DFT results

Q: What does DFT (PBEsol) give for PrAu2Al2 (P4/nmm)?
A: The calculated band gap Eg is 0.00 eV.

Q: What does HSEsol give for a nanosheet of rhombohedral GeBiSbTe4 (R3m, #160) (1-layer)?
A: The calculated minimum vertical band gap is 1.269 eV.
Experiment gives bulk GeBiSbTe4 (trigonal, R-3m) a band gap of 0.2 eV.

Q: What does DFT (PBEsol) give for orthorhombic ordered Ta0.5Nb0.5P (Imm2, #44)?
A: The V/N is 15.5 Å³/atom.

Task: estimate the r2SCAN+rVV10 result for a sheet of MoSTe (Cm) (2 layers).
Answer: E_vac − E_CBM 4.09 eV

Task: estimate the r2SCAN meta-GGA result for tetragonal HgInGaTe4 (I-4, #82).
Answer: compression modulus 29 GPa

Task: estimate the PW91 result for rhombohedral Ag (10-11) (R-3m, #166) (t_film = 12.3 Å).
Answer: surface energy 0.92 J/m²
In the lab, Ag (Fm-3m) shows a mean surface energy of 1.13 J/m².

Task: estimate the revPBE result for the (10-10) surface of InSn (P63/mmc) (15.9 Å film).
Answer: density of states within about 0.2 eV of the Fermi energy 0.560 states/eV per atom

Task: estimate the r2SCAN+rVV10 result for a neutral H interstitial defect (H_i) in hexagonal FeNbS4 (P-6m2, #187) (24-atom simulation cell, with respect to the elemental phases) (remark: doubtful).
Answer: formation energy E_f 1.32 eV

Q: What does DFT (PBEsol) give for tetragonal CdP2 (I4_122, #98)?
A: The maximum phonon frequency at Γ (simulation cell) is 445.4 cm-1.

Q: What does rVV10 give for the (0001) surface of omega-Zr (P6/mmm) (14.5 Å film)?
A: The work function is 3.78 eV.
In the lab, Zr (P63/mmc) shows a work function of 4.13 eV (compact iodide-process wire after prolonged annealing, thermionic emission).

Q: What does r2SCAN meta-GGA give for monoclinic ordered In0.2Ga0.4Al0.4As (010) (Cm, #8) (t_film = 8.2 Å) (remark: doubtful: it includes the strain energy of another functional's geometry)?
A: The surface energy is 0.71 J/m².

Q: What does HSE06@PBE give for SbTaO4 (Pc)?
A: The calculated band gap Eg is 3.44 eV.
Measurements on SbTaO4 (Pna21) find a band gap of 3.7 eV (powder, diffuse reflectance).

Task: estimate the r2SCAN+rVV10 result for orthorhombic HfVO4 (Pmn2_1, #31).
Answer: highest spin moment of any atom 1.048 μ_B

Task: estimate the r2SCAN meta-GGA result for a neutral Al vacancy (VAl) (next to 2 Co, 4 Ir and 2 Ni) in orthorhombic IrCo2NiAl4 (Pmm2, #25) (32-atom simulation cell, with respect to the elemental phases) (remark: doubtful: it includes the strain energy of another functional's geometry).
Answer: formation energy E_f 2.91 eV

Q: What does SevenNet-0 (machine-learned potential) give for a Cd substitutional on Al (CdAl) in trigonal ordered In0.5Ga0.25Al0.25N (P3m1, #156) (1 in every 4 substituted)?
A: The substitution energy is 4.02 eV.

Task: estimate the vdW-DF-cx result for trigonal ordered Cd0.5Hg0.5S (11-20) (P3m1, #156) (t_film = 8.3 Å).
Answer: E_vac − E_CBM 4.62 eV

Q: What does DFT (PBEsol) give for GaAlSe3 (Cc) (remark: doubtful: it includes the strain energy of another functional's geometry)?
A: The formation energy per atom is -0.67 eV/atom.

Q: What does DFT (PBEsol) give for S substituting for Sb (next to 4 Al) in InAl2Sb2As (P3m1) (1 in 8) (remark: doubtful)?
A: The net spin magnetic moment per cell is 0.185 μ_B and the highest spin moment of any atom is 0.009 μ_B.

Q: What does r2SCAN meta-GGA give for trigonal CdHgZnTe3 (P3m1, #156)?
A: The lattice parameter along the a axis is 4.531 Å and the unit-cell parameter c is 11.16 Å.

Q: What does r2SCAN meta-GGA give for a thin (111)-oriented layer of Nb (~8 Å thick, outermost Nb replaced by Ag)?
A: The work function is 4.11 eV.

Q: What does DFT-LDA give for a nanosheet of orthorhombic ordered W0.5Mo0.5Se2 (Pmmn, #59) (4-layer slab)?
A: The energy of cleavage is 0.30 J/m².

Q: What does DFT (PBEsol) give for Cu2CdSnTe4 (Fmm2)?
A: The V/N is 29.5 Å³/atom.

Q: What does PET-OMat-S (machine-learned potential) give for a neutral H interstitial in luzonite AlGa3As4 (P-43m) (64-atom cell, from the pure elements)?
A: The formation energy E_f is 1.11 eV.

Task: estimate the r2SCAN meta-GGA result for cubic GaSb (110) (t_film = 17.6 Å).
Answer: E_vac − E_CBM 4.07 eV
Measurements on the (110) surface of GaSb (F-43m) find an electron affinity of 4.06 eV (single crystal, (110) face, photoelectric threshold minus gap).